Hf2TiSiO8 [I-4m2], -1.2% uniaxial strain along [110] / HSE03 / theoretical minimum direct band gap 5.263 eV
CdI2-type TiTe2 / PBE+D3(BJ) / electronic density of states near the Fermi level (within about 0.2 eV) 0.474 states/eV per atom / average band velocity magnitude at EF 4.586 10⁵ m/s
trigonal Ge3S2Se [P-3m1] / GGA-PBEsol (remark: without LO-TO splitting) / highest optical phonon frequency at Γ 253 cm-1
4H-Si / CHGNet 0.3.0 (machine-learned potential) / volume per atom 20.3 Å3/atom; vs observed: Si (Fd-3m): volume 20.02 Å³/atom (diffraction)